Simulation summary

- KLaZr₂O₆ in Amm2: DFT-PBE V/N 14.5 Å³ per atom
- GaAlP₂ in R3m: revPBE+D3(BJ) V/N 19.8 Å³ per atom
- magnesium metasilicate in Cm: SevenNet-l3i5 (machine-learned potential) (remark: doubtful: it relaxed to a cell whose proportions differ from the given one's by over 8%) V/N 10.6 Å³ per atom; vs experimental value: MgSiO3 (Pbca): volume = 10.43 Å³/atom (diffraction)
- GeSiO₄ in F4̄3m: AM05 V/N 19.4 Å³ per atom
- PbSn₄Te₅ in I4/mmm: DFT-PBE V/N 33.9 Å³ per atom
- cubic perovskite cesium tin triiodide, biaxially strained by -2.4% in the (111) plane: DFT-PBE V/N 49.2 Å³ per atom; vs experimental value: unstrained CsSnI3 (Pnma): volume = 43.59 Å³/atom (300 K, diffraction)
- GaInO3 in R-3: DFT-PBE V/N 11.6 Å³ per atom; vs experimental value: GaInO3 (P63/mmc): volume = 11.42 Å³/atom (diffraction)
- TaHf₂C₃ in Immm: DFT-PBE V/N 12.1 Å³ per atom